DFT results

| Compound | Symmetry | Case | Theory | Remark | Result | lab value |
|---|---|---|---|---|---|---|
| Fe2Ni | Fmmm | - | GGA-PBE | - | net magnetic moment 1.88 μB/atom | - |
| GeMg2O2Se2 | Cm, no. 8 | -3% uniaxial strain parallel to [010] | HSE06@PBE | - | calculated smallest direct gap 1.552 eV | - |
| N5Nb3V2 | C2/m, no. 12 | - | HSE06 hybrid DFT | not the ground state | net magnetic moment 0.35 μB/atom | - |
| AlO3Sc | R32, no. 155 | - | vdW-DF | doubtful | mean electron effective mass 2.04 m_e | - |
| Cl2Mg | - | two-dimensional crystal | HSE06@PBE | - | ionization energy 9.22 eV | - |
| Hf3NbO8 | Amm2, no. 38 | - | WC | - | volume 10.8 Å³/atom | - |
| MnFePd6 | Fm-3m | - | GGA-PBE | - | lattice constant a 7.811 Å; density 10.44 g/cm³; mean distance to the nearest neighbour 2.762 Å | - |
| ZrSn2S6 | - | sheet | HSE03 | - | ionization energy 7.17 eV | - |
| AsGa3P2 | P3m1, no. 156 | -0.8% (0001) biaxial strain | PBE+D3 | - | mean electron effective mass 0.20 m_e | - |
| L12 TiZn3 | Pm-3m | - | RPBE | - | elastic constant C44 70.19 GPa; Poisson's ratio (Hill average) 0.305; longitudinal speed of sound in a polycrystal 4.730 km/s; transverse speed of sound in a polycrystal 2.503 km/s; elastic Debye temperature 333.7 K | - |
| δ′-NbN | P63/mmc | - | MACE-MPA-0 (machine-learned potential) | - | lowest optical phonon at the zone centre (negative if imaginary) 189.0 cm⁻¹ | - |
| O3SiZn | C2/m, no. 12 | - | MACE-MPA-0 (machine-learned potential) | - | bulk modulus 162 GPa | O3SiZn (high-pressure P21/c clinopyroxene): bulk modulus 68 GPa (K0 of high-pressure phase) |
| Cs4Au6S5 | P31m | - | HSE06@PBE | - | calculated band gap 3.12 eV | - |
| PbSb2Te4 | R-3m, no. 166 | - | rev-vdW-DF2 | - | volume 33.2 Å³/atom | - |
| 2H-Ag | - | under biaxial strain of -3.6% in the (0001) plane, other dimensions fixed | r2SCAN meta-GGA | - | lowest optical phonon at the zone centre (negative if imaginary) 69.60 cm⁻¹ | - |
| C2TaW | R-3m, no. 166 | - | GGA-PBE | - | density of states within about 0.2 eV of the Fermi level 0.385 states/eV per atom; mean Fermi velocity 7.391 10⁵ m/s | - |
| Fe4N | P-43m, no. 215 | - | GGA-PBE | - | net magnetic moment 1.42 μB/atom | Fe4N (Pm-3m): saturation moment per atom 1.772 μB (powder, magnetization) |
| Co8MoNb3 | P-4m2, no. 115 | P = 3 GPa | GGA-PBE | - | density of states within about 0.4 eV of the Fermi level 1.600 states/eV per atom; spin polarisation near the Fermi level -7.85 %; largest spin moment on one atom 0.384 μB | - |
| SnO | Pmn21 | - | rVV10 | - | bulk modulus 20 GPa | SnO (P4/nmm): bulk modulus 35 GPa (powder, energy-dispersive X-ray diffraction under pressure) |
| AlGaO6Y2 | R3, no. 146 | - | MACE-MPA-0 (machine-learned potential) | - | lowest optical phonon at the zone centre (negative if imaginary) 124.8 cm⁻¹ | - |
| CoNi3Si4 | Pm | - | GGA-PBEsol | - | shortest distance from Ni to its first shell of neighbours 2.251 Å; longest distance from Ni to its first shell of neighbours 2.686 Å | - |
| MoO6Re | P4/mmm, no. 123 | +2% (001) biaxial strain | DFT-LDA | - | density of states within about 0.2 eV of the Fermi level 0.159 states/eV per atom; energy relative to the unstrained cell 20.77 meV/atom; mean in-plane stress, positive in tension 12.23 GPa | - |
| GeO4Si | P21, no. 4 | -3.6% (100) biaxial strain | TPSS | - | mean electron effective mass 0.57 m_e | - |
| Si4TiW2Zr | Pmm2, no. 25 | - | GGA-PBEsol | - | formation energy -0.28 eV/atom | - |
| Sc2SeTe2 | - | sheet | GGA-PBEsol | - | ionization energy 4.80 eV | - |
| Al2As4BGa | Cm, no. 8 | P = 2 GPa | PET-MAD-S 1.6 (machine-learned potential) | - | volume 20.2 Å³/atom | - |
| YScGa2N4 | Cm | - | GGA-PBE | - | mean electron effective mass 0.18 m_e | - |
| K2TaBiO6 | P4/mmm | - | GGA-PBE | - | density 6.595 g/cm³; mean distance to the nearest neighbour 2.204 Å; lattice constant a 4.135 Å; lattice constant c 8.306 Å; mean distance from the Bi site to its 6 nearest neighbours 2.107 Å | - |
| Se2Sr | I4/mmm, no. 139 | lattice parameters set to CaSe2 values | DFT-LDA | - | lowest optical phonon at the zone centre (negative if imaginary) 87.03 cm⁻¹ | - |
| Ga4S3Se | P3m1, no. 156 | -1.6% (0001) biaxial strain | GW (G0W0 from PBE) | - | calculated smallest direct gap 2.863 eV | - |
| Ag3Ni2 | P-3m1, no. 164 | - | GGA-PBEsol | - | largest spin moment on one atom 0.150 μB | - |
| BiGa4Sb3 | Pmm2, no. 25 | - | MACE-MPA-0 (machine-learned potential) | without LO-TO splitting | highest zone-center phonon frequency 197 cm-1 | - |